Computed values

When As (Cmce) at ambient pressure is measured, the volume is 22.13 Å³/atom (diffraction). black As (at 2 GPa) was studied in PBE+D3(BJ), where its average volume per atom equals 20.6 A^3/atom.
Within rVV10, Ba3HfTi2O9 [Cmm2] is found to have an effective mass of electrons of 0.71 m_e.
Within HSE, S₆Ti₂Zr [P3̄m1] (on the lattice of ZrSn2S6) (remark: doubtful: the step to a band edge, which was taken from another method's bands, may not hold here) is found to have a calculated band-gap energy of 1.16 eV.
Within LDA, Se₅TaV [I4mm] (at 6 GPa) is found to have a D(E) averaged from about 0.2 eV below to about 0.2 eV above EF of 0.574 states/eV per atom.
Within GGA-PBE, S₂ScTa [P3̄m1] (+1.5% biaxial strain in the (11-20) plane) is found to have a length of lattice vector a of 3.339 Å, a unit cell dimension c of 6.962 Å, a mass density of 7.272 g/cm^3, a ⟨dNN⟩ of 2.571 Å, a shortest bond length from Ta to its first coordination sphere of 2.557 Å and a longest Ta–X distance (X = first-shell neighbor) of 2.562 Å.
F₄FeNi [Cmmm] was studied in revPBE, where its average volume per atom equals 12.5 A^3/atom.
C₂Na₂Pd [P3̄m1] (+2.4% biaxial strain in the (0001) plane) was studied in LDA, where its strain-induced change in total energy equals 3.897 meV atom⁻¹ and its average in-plane stress (tensile positive) equals 1.627 GPa.
Within GGA-PBE, GaN₈Sc₄Y₃ [Pm] is found to have a mass density of 5.151 g/cm^3, a ⟨dNN⟩ of 2.231 Å, a length of lattice vector a of 5.790 Å, a b lattice parameter of 3.275 Å, a unit cell dimension c of 10.81 Å and a β angle of the conventional unit cell of 98.96 deg.
ellisite (AsS₃Tl₃) [R3m] (at 4 GPa) was studied in rSCAN, where its calculated band-gap energy equals 0.80 eV.
A sheet of PbSnO2 (-0.75% uniaxial strain along a shortest lattice vector) was studied in HSE (remark: doubtful: the step to a band edge, which was taken from another method's bands, may not hold here), where its calculated band-gap energy equals 3.32 eV.
Ge4S7Se [R3m] was studied in GGA-PBE, where its elastic stiffness constant C44 equals 27.22 GPa, its polycrystalline Poisson's ratio ν (Hill average) equals 0.243, its aggregate compressional wave velocity VP equals 4.747 km/s, its aggregate shear-wave velocity VS equals 2.765 km/s and its Debye temperature from elastic wave velocities equals 332.9 K.
RuCoCu4Al6 [P2/m] was studied in GGA-PBEsol, where its length of lattice vector a equals 4.897 Å, its b lattice parameter equals 4.702 Å, its unit cell dimension c equals 7.057 Å, its mass density equals 5.891 g/cm^3, its ⟨dNN⟩ equals 2.472 Å and its β angle of the conventional unit cell equals 91.90 deg.
A sheet of MgH2O2 was studied in rSCAN, where its calculated smallest direct gap equals 4.062 eV.
Within GGA-PBEsol, TaSbO5 [I4mm] (at 5 GPa) is found to have a length of lattice vector a of 5.277 Å, a unit cell dimension c of 8.974 Å, a mass density of 5.087 g/cm^3, a ⟨dNN⟩ of 1.881 Å, a shortest bond length from Ta to its first coordination sphere of 1.829 Å and a longest Ta–X distance (X = first-shell neighbor) of 1.906 Å.
CrMoN₂ [Pmm2] was studied in SevenNet-0 (machine-learned potential), where its GH equals 94.89 GPa, its Hill Young's modulus EH equals 260.6 GPa, its polycrystalline Poisson's ratio ν (Hill average) equals 0.373, its aggregate compressional wave velocity VP equals 7.782 km/s, its aggregate shear-wave velocity VS equals 3.502 km/s and its Debye temperature from elastic wave velocities equals 556.4 K.
ordered In₀.₅Al₀.₅P₀.₅Sb₀.₅ [Pmm2] was studied in GW (G₀W₀@PBE), where its calculated smallest direct gap equals 0.730 eV.